Calculated properties

At the r²SCAN+rVV10 with HSE06 band edges level, the Fm-3m Ag(110)/Fd-3m ZnGa2O4(110) contact, fit 2 (remark: this method failed a lab check: a barrier's change between two metals on one substrate) shows an electron barrier of 0.749 eV and a hole barrier of 3.67 eV.
According to r²SCAN+rVV10, C2/m Ta2Te3(20-1) on F-43m ZnS(100) (remark: this method failed a lab check: work of separation) has a work of separation of 0.296 J/m².
According to r²SCAN, Mo2Be3B2 in C2/m has a bulk modulus of 225 GPa.
At the GGA-PBEsol level, keatite (SiO2) shows a volume of 14.4 Å³ per atom. As measured, it has a volume of 13.22 Å³/atom (293 K, diffraction).
At the r²SCAN+rVV10 with HSE06 band edges level, P-3m1 MgCl2(0001) on F-43m CdSe(110) shows a valence offset (film less substrate) of -2.84 eV and a conduction offset (film less substrate) of 2.77 eV.
At the r²SCAN+rVV10 level, P6_3/mmc Sr(10-11) on a P6_3mc AlN(10-10) substrate shows a shortest distance across of 2.46 Å and an interface dipole of -1.07 eV.
At the r²SCAN+rVV10 level, P4/mmm Ca3BN3(110) on a P6_3mc MgTe(11-20) substrate shows a work of separation of 0.720 J/m², a shortest distance across of 2.03 Å and an interface dipole of -2.01 eV.
At the r²SCAN+rVV10 level, F-43m ZnTe(110) on Imma Zn2SnO4(010) [spinel (110)] shows a work of separation of 1.16 J/m², a shortest distance across of 1.97 Å and an interface dipole of 0.559 eV.
At the r²SCAN+rVV10 with HSE06 band edges level, a R-3m RbPrSe2(10-14)/P4_2/mnm TiO2(100) heterostructure (remark: 4f levels left out) shows a valence offset (film less substrate) of 2.27 eV and a conduction offset (film less substrate) of 1.41 eV.
At the r²SCAN+rVV10 with HSE06 band edges level, F-43m ZnTe(110) on Fm-3m SrO(100) shows a valence offset (film less substrate) of 1.09 eV and a conduction offset (film less substrate) of -1.65 eV.
According to r²SCAN+rVV10 with HSE06 band edges, a Pnma SrHfO3(010)/P4/nmm AgLaOS(001) heterostructure has a valence offset (film less substrate) of -1.51 eV and a conduction offset (film less substrate) of 1.84 eV.
According to HSE06 + SOC, the junction between InGaAs (In fraction 0.5) and AlAs, pseudomorphic on AlAs(110) has an electron barrier from the first layer into the second of 0.415 eV, a hole barrier from the first layer into the second of 0.798 eV, a computed first layer's gap of 0.779 eV and a computed second layer's gap of 1.99 eV.
According to r²SCAN+rVV10, I4_1/amd MoB(001) on a Fm-3m KCl(100) substrate, fit 2 has a shortest distance across of 2.83 Å and an interface dipole of 1.44 eV.
At the r²SCAN+rVV10 level, a TiN(001)/TiO2-terminated BaTiO3(001) (cubic perovskite type) stack (remark: this method failed a lab check: a work of adhesion's change between two substrates) shows a work of separation of 1.74 J/m², a work of adhesion (at most twice the metal's surface energy) of 1.74 J/m² and a contact angle of 91.4 degrees.
At the r²SCAN+rVV10 with HSE06 band edges level, ZrSeS/MoTe2 bilayer shows an electron barrier from the lower sheet into the upper of -1.01 eV.
According to r²SCAN+rVV10, P-6m2 LiPd(10-11) on a Pmc2_1 AlGaN2(010) [wurtzite (10-10)] substrate (remark: this method failed a lab check: work of separation) has a work of separation of 1.95 J/m².
According to r²SCAN, La2MoN3 (lanthanum molybdenum nitride) in Immm has a bulk modulus of 154 GPa.
At the r²SCAN+rVV10 level, Rh(001) on ZrO2(210) (polar orthorhombic hafnia structure) shows a spacing of 1.64 Å.
According to r²SCAN, the (0001) surface of Zn2Cr7Se3S6 in P-31m has a surface energy of 0.83 J/m².
According to r²SCAN+rVV10 with HSE06 band edges, a Fm-3m KCl(100)/I-42m Cu2CdGeTe4(001) heterostructure has a valence offset (film less substrate) of -3.29 eV and a conduction offset (film less substrate) of 2.78 eV.
At the r²SCAN+rVV10 level, a Ce(001)/K-terminated KMgF3(001) (cubic perovskite type) stack shows a spacing of 3.00 Å.
At the r²SCAN+rVV10 level, I4/mmm Bi2O2Se(101) on a Pnma YCuS2(100) substrate shows a work of separation of 0.832 J/m², a shortest distance across of 2.17 Å and an interface dipole of -1.97 eV.
At the HSE06 + SOC level, the junction between In0.125Ga0.875As0.8125P0.1875 and AlP, pseudomorphic on GaAs(001) shows an electron barrier from the first layer into the second of -0.275 eV, a hole barrier from the first layer into the second of 0.859 eV, a computed first layer's gap of 1.30 eV and a computed second layer's gap of 1.89 eV.
At the r²SCAN+rVV10 with HSE06 band edges level, a P4_2/mnm MgF2(110)/Cmcm NaAlF4(010) heterostructure shows a valence offset (film less substrate) of -1.90 eV and a conduction offset (film less substrate) of -1.56 eV.